| Formula | Space group | System | observed | Theory | Remark | Result |
|---|---|---|---|---|---|---|
| Ti2PdSi2 | C2/m | neutral vacancy on the titanium sublattice (V_Ti) (site 1 of 2), 30-atom cell | - | r2SCAN meta-GGA | - | electronic density of states near the Fermi level (within about 0.4 eV) 0.568 states/eV per atom |
| MgY2ScC | P4/mmm | neutral Y vacancy, 30-atom cell | - | TM | - | electronic density of states near the Fermi level (within about 0.4 eV) 0.939 states/eV per atom |
| MgSn2 | R32 | In substituting for Mg, 1 in 8 | - | rev-vdW-DF2 | doubtful | electronic density of states near the Fermi level (within about 0.4 eV) 0.438 states/eV per atom |
| G-phase Ti6Ni7Al16 | - | neutral vacancy on the nickel sublattice (V_Ni) (site 2 of 2), 29-atom cell | - | BLYP | - | electronic density of states near the Fermi level (within about 0.4 eV) 0.456 states/eV per atom |
| Au3Cu13 | Amm2 | neutral vacancy on the gold sublattice (V_Au) (next to 1 Au and 11 Cu), 32-atom cell | - | r2SCAN meta-GGA | - | electronic density of states near the Fermi level (within about 0.4 eV) 0.296 states/eV per atom |
| MgIr4Zn2Ga | P4/mmm | neutral vacancy on the zinc sublattice (V_Zn) (site 2 of 2), 32-atom cell | - | r2SCAN meta-GGA | - | electronic density of states near the Fermi level (within about 0.4 eV) 0.673 states/eV per atom |
| Mo2RhCo | P4/mmm | - | - | HISS | - | electronic density of states near the Fermi level (within about 0.4 eV) 0.392 states/eV per atom |
| Sc2PBi | P63/mmc | - | - | OFR2 | - | electronic density of states near the Fermi level (within about 0.4 eV) 0.457 states/eV per atom |
| MnCr2GeTe6 | R3 | - | - | DFT (PBEsol) | - | electronic density of states near the Fermi level (within about 0.4 eV) 0.494 states/eV per atom; spin polarization near the Fermi level 20.29 %; largest on-site spin moment 3.407 Bohr magnetons |
| Ba2Sr2Ca3 | R-3m | - | - | r2SCAN+D3(BJ)-ATM | - | electronic density of states near the Fermi level (within about 0.4 eV) 1.377 states/eV per atom |
| PdIn2 | I4/mcm | - | - | rSCAN | - | electronic density of states near the Fermi level (within about 0.4 eV) 0.398 states/eV per atom |
| CaW2B6 | Immm | - | - | HISS | - | electronic density of states near the Fermi level (within about 0.4 eV) 0.214 states/eV per atom |
| SrRu2IrGa4 | R-3m | Pt substituting for Ir, 1 in 4 | - | SCAN+rVV10 | - | electronic density of states near the Fermi level (within about 0.4 eV) 0.480 states/eV per atom |
| V3Ir5 | Amm2 | - | - | DFT (PBEsol) | - | electronic density of states near the Fermi level (within about 0.4 eV) 0.844 states/eV per atom; modulus of rigidity (Hill average) 174.8 GPa; Hill-averaged Young's modulus 444.9 GPa; Voigt-Reuss-Hill Poisson ratio ν_VRH 0.272; polycrystalline longitudinal sound velocity 5.719 km/s; transverse acoustic velocity v_T in polycrystalline form 3.199 km/s |
| LaZrPd6 | P4/mmm | - | - | DFT (PBEsol) | - | electronic density of states near the Fermi level (within about 0.4 eV) 0.219 states/eV per atom |
| FePt2Zn | P4/mmm | chromium at the iron position (Cr_Fe), 1 in 8 | - | DFT (PBEsol) | doubtful | electronic density of states near the Fermi level (within about 0.4 eV) 0.534 states/eV per atom; spin polarization near the Fermi level -41.96 %; total spin magnetic moment of the cell 20.95 Bohr magnetons; largest on-site spin moment 3.024 Bohr magnetons |
| Hf2Mo3Cr | R-3m | neutral Mo vacancy, 24-atom cell | - | r2SCAN meta-GGA | - | electronic density of states near the Fermi level (within about 0.4 eV) 0.813 states/eV per atom |
| HfTi3C2N2 | P4mm | molybdenum at the titanium position (Mo_Ti) (site 1 of 3), 1 in 12 | - | DFT (PBEsol) | - | electronic density of states near the Fermi level (within about 0.4 eV) 0.318 states/eV per atom |
| RuRhPt2Co2Al6 | I4mm | - | - | WC | - | electronic density of states near the Fermi level (within about 0.4 eV) 0.363 states/eV per atom; spin polarization near the Fermi level 4.43 %; largest on-site spin moment 0.387 Bohr magnetons |
| Sc4InSnC2 | P-6m2 | tantalum at the scandium position (Ta_Sc) (site 1 of 2), 1 in 16 | - | DFT-LDA | - | electronic density of states near the Fermi level (within about 0.4 eV) 0.505 states/eV per atom |
| Zn5S3Se2 | Immm | - | - | r2SCAN meta-GGA | - | electronic density of states near the Fermi level (within about 0.4 eV) 0.175 states/eV per atom |
| fcc cobalt | - | - | Co (cubic close-packed (fcc), nanocrystalline, Fm-3m): ordered moment = 1.8 μB (film, 21.6 nm, for Co, 300 K, SQUID magnetometry) | MS0 | - | electronic density of states near the Fermi level (within about 0.4 eV) 0.637 states/eV per atom; spin polarization near the Fermi level -49.72 %; largest on-site spin moment 1.749 Bohr magnetons |
| ZrCuAl | P31m | neutral copper antisite on the aluminum site (Cu_Al), 27-atom cell | - | HSE06 hybrid DFT | - | electronic density of states near the Fermi level (within about 0.4 eV) 0.396 states/eV per atom |
| V2IrC | P63/mmc | - | - | mTASK | - | electronic density of states near the Fermi level (within about 0.4 eV) 0.522 states/eV per atom |